Computed values

SrAu5Zn [I-4m2, No. 119] / PET-OMat-S (machine-learned potential) (remark: without LO-TO splitting) / top optical phonon 170 cm⁻¹
Ca3Ti2O7 [I4/mmm], on the lattice of Sr3Ti2O7 / HSE06 / theoretical band gap 3.35 eV [expt.: unstrained Ca3Ti2O7 (Cmc21): band gap = 3.94 eV (single crystal, 300 K, optical absorption)]
NaInSnF6 [P312], +1% biaxial strain in the (0001) plane / HSE06+BSE / binding energy of the lowest direct exciton 1.120 eV / energy of the lowest bright exciton 3.510 eV / refractive index at 589 nm with excitons 1.786
Tl2ICl [Amm2] / LDA / volume 31.6 Å³ per atom
Pt2CuB [P-3m1], on the lattice of Pt2AgB / r2SCAN / density of states within about 0.2 eV of the Fermi level 0.255 states/eV per atom / mean Fermi velocity 6.778 10⁵ m/s / Drude plasma energy (mean over directions) 5.057 eV / Drude plasma energy (in the basal plane) 4.701 eV / Drude plasma energy (along c) 5.702 eV / resistivity times mean free path, ρλ (mean over directions) 14.95 10⁻¹⁶ Ω m²
Y2Ni2Ga [Immm], +1.5% biaxial strain in the (001) plane / HSE06 (remark: without LO-TO splitting) / top optical phonon 186 cm⁻¹
ordered W0.625Mo0.375 [Im-3m, No. 229], using the Ta5Mo3 cell parameters / r2SCAN-L / density of states within about 0.2 eV of the Fermi level 0.495 states/eV per atom
MoNiAl2 [Fm-3m, No. 225], biaxial ε∥ = +1%, (001) plane / HSE06 / volume 13.5 Å³ per atom
MoSiGe [P3212], +0.75% biaxial strain in the (0001) plane / r2SCAN / energy relative to the unstrained cell 1.808 meV/atom / mean in-plane stress, positive in tension 2.682 GPa
ordered Cs0.5Rb1.5S [P-4m2, No. 115] / SevenNet-l3i5 (machine-learned potential) / volume 42.2 Å³ per atom
Zr2Pd4HgAu [Cmmm, No. 65] / r2SCAN / mean distance from Hg to its 12 nearest neighbours 2.893 Å
CrGe2 [I4/mmm, No. 139] / SevenNet-0 (machine-learned potential) / volume 14.5 Å³ per atom